Formula & Space group & System & Method & Remark & Calculated VBM–CBM gap [eV] & measured \\
\hline
SrPtSn$_{2}$Ge & I4mm & - & hybrid DFT (HSE06) & - & 0.0 & - \\
VSnO$_{4}$ & Cmmm & 1:1 superlattice & LAK & - & 0.8 & - \\
nickel disilicide (NiSi$_{2}$) & Fm-3m & - & hybrid DFT (HSE06) & - & 0.0 & - \\
rock-salt magnesium telluride & - & - & optB88-vdW & - & 0.5 & MgTe (phase not stated): band gap = 3.6 eV \\
TaNbCSe$_{2}$ & - & sheet & HSE12s & - & 0.0 & - \\
LaRbS2 & No. 166 & - & SCAN0 & doubtful & 4.4 & LaRbS2 (R-3m): band gap = 3.84 eV (doped, band edge in photoluminescence excitation) \\
Ti$_{2}$MoRu$_{4}$Ag & P4/mmm & - & MS-PBEl & - & 0.0 & - \\
Ti$_{2}$FeIr & Fm-3m & - & PBEsol+DMFT & - & 0.0 & - \\
HfZrAl & Amm2 & 1:1 superlattice & hybrid DFT (HSE06) & - & 0.0 & - \\
ScTiRuCo & P4mm & - & DFT (r2SCAN) & - & 0.0 & - \\
cobalt monogermanide (CoGe) & Pnma & - & DFT (LDA) & - & 0.0 & CoGe (P213): band gap = 0 eV (metallic, no gap) \\
strontium germanate (SrGeO$_{3}$) & Pm-3m & - & hybrid DFT (HSE06) & - & 2.1 & band gap = 2.8 eV (cubic perovskite) \\
NaCl-type mercury selenide & - & - & HSE12s & - & 0.0 & HgSe (F-43m): band gap = 0.0 eV (zero-gap material) \\
Hg$_{5}$ZnSeSTe$_{4}$ & P3m1 & 1:1 superlattice & B3LYP & - & 0.4 & - \\
Fe$_{4}$MnCoPt$_{4}$Ni$_{2}$ & P4mm & 1:1 superlattice & hybrid DFT (HSE06) & - & 0.0 & - \\
CaPbP2 & I-42d & - & PBE0 & - & 2.1 & - \\
ordered CaAlGaSn$_{0.5}$Ge$_{0.5}$ & Cmmm & 1:1 superlattice & DFT (LDA) & - & 0.0 & - \\
LaBrClI & Pm & 1 + 1 superlattice & hybrid DFT (HSE06) & - & 3.9 & - \\
ordered SnS$_{1.25}$Se$_{0.5}$Te$_{0.25}$ & P3m1 & - & HSE06+D3(BJ) & - & 0.0 & - \\
Sc$_{2}$NiRuGa$_{2}$ & Pmma & 2:2 superlattice & hybrid DFT (HSE06) & - & 0.0 & - \\
AlInSe2 & Pmmn & 2 + 2 superlattice & hybrid DFT (HSE06) & - & 0.6 & - \\
SnMgSeTe & P6$_{3}$mc & - & GLLB-SC & - & 1.6 & - \\
Nb$_{2}$Co$_{3}$Ge & P6$_{3}$/mmc & - & DFT-PBEsol & - & 0.0 & - \\
CrWNi$_{6}$ & P4/mmm & 1:1 superlattice & DFT-PBEsol & - & 0.0 & - \\
TiVB$_{2}$ & Pmc2$_{1}$ & 2:2 superlattice & DFT (LDA) & - & 0.0 & - \\
LaSc$_{3}$As$_{4}$ & Cmmm & - & hybrid DFT (HSE06) & - & 0.0 & - \\
rock-salt zinc sulfide & - & - & hybrid DFT (HSE06) & - & 0.7 & ZnS (phase not stated): band gap = 3.68 eV (300 K) \\
ordered ZnSe$_{0.5}$S$_{0.5}$ & P4/mmm & 1:1 superlattice & WC & - & 0.0 & - \\
Sc4Hf2TlIn & P4/mmm & 2 + 2 superlattice & HISS & - & 0.0 & - \\
Hf6Ge2N & P-31m & - & HLE17 & - & 0.0 & - \\
Cu3AsSe4 & P-43m & - & mTASK & - & 0.0 & Cu3AsSe4 (I-42m): band gap = 0.88 eV (298 K) \\
galena (PbS) & Fm-3m & - & GW (G₀W₀@PBEsol) & - & 0.8 & band gap = 0.41 eV (bulk) \\